r2SCAN+U gives SnCr2ZnO6 (space group R3) a stiffness coefficient c15 of 6.2 GPa.

r²SCAN gives Mn12Tb2P7 (space group P-6) a Tb-5d N(EF) per eV per Tb atom of 0.47, a Mn-3d N(EF) per eV per Mn atom of 0.68 and a P-3p N(EF) per eV per P atom of 0.10.

r2SCAN+U predicts that Sn2MoO6 (space group P42/mnm) has a principal component of the electric field gradient at the tin site of 6.58 ×10²¹ V/m², a (Vxx − Vyy)/Vzz at the Sn site of 0.08, a principal component of the electric field gradient at the molybdenum site of -18.4 ×10²¹ V/m², a (Vxx − Vyy)/Vzz at the Mo site of 0.71, a Mo NQCC (absolute value) of 9.77 MHz and a maximum molybdenum nuclear quadrupole resonance (NQR) frequency of 2.71 MHz.

r²SCAN gives CuPtTi2 (space group P4/mmm) a stiffness coefficient c11 of 202 GPa, a stiffness coefficient c12 of 124 GPa, a stiffness coefficient c13 of 153 GPa, a stiffness coefficient c33 of 243 GPa, a stiffness coefficient c44 of 98.2 GPa and a stiffness coefficient c66 of 59.5 GPa.

r2SCAN+U predicts that Cu5Sr2F14 (space group C2/c) has an avg. Bader charge (Sr) of 1.76 e, an avg. Bader charge (Cu) of 1.43 e and an avg. Bader charge (F) of -0.76 e.

r²SCAN predicts that Pd6Sb2Se (space group P-62m) has an avg. Bader charge (Pd) of -0.13 e, an avg. Bader charge (Sb) of 0.52 e and an avg. Bader charge (Se) of -0.24 e.

r²SCAN predicts that Nb8LaO14 (space group Pbam) has a maximum ρλ over the transport axes of 189 ×10⁻¹⁶ Ω m².

r²SCAN gives zinc succinate (space group C2) a volume per atom of 10 Å3/atom. In experiments on ZnH4C4O4 (C2), the volume is 10.35 Å³/atom (293 K, diffraction).

r2SCAN+U+rVV10 predicts that Mn2IBr2F (space group P3m1) has a compression modulus of 31 GPa.

r²SCAN gives Nd2MoO6 (space group I41/acd) a compression modulus of 114 GPa.

r²SCAN gives In3MgLa3 (space group C2/m) an average atomic basin volume of lanthanum from Bader analysis of 28.3 Å³, an average atomic basin volume of magnesium from Bader analysis of 9.9 Å³ and an average atomic basin volume of indium from Bader analysis of 41.3 Å³.

r2SCAN shifted to the HSE06 gap gives ZnTlCsF6 (space group Imma) a refractive index extrapolated to infinite wavelength of 1.53, an ε_inf of 2.33, a refractive index n (λ = 589 nm) of 1.54, an optical birefringence (λ → ∞) of 0.037, a birefringence (λ = 589 nm) of 0.040 and a V-number of 43.

r2SCAN+rVV10 gives HfPb3Na2Se6 (space group C2/m) a Hf NQCC (absolute value) of 778 MHz and a maximum hafnium nuclear quadrupole resonance (NQR) frequency of 167 MHz.

r²SCAN predicts that HfAg2TeO6 (space group R3) has a mh* (ab plane) of 6.6 m_0 and a hole effective mass along c of 2.2 m_0.

r²SCAN gives Ga2CrV5 (space group I4/mmm) a highest spin moment in any atom-centred sphere of 0.78 Bohr magnetons and a ΔE (lowest non-altermagnetic order minus lowest altermagnetic order) of -11 meV per magnetic atom.

HSE06 predicts that AgCsC2 (space group P4_2/mmc) has a computed E_gap of 3.5 eV.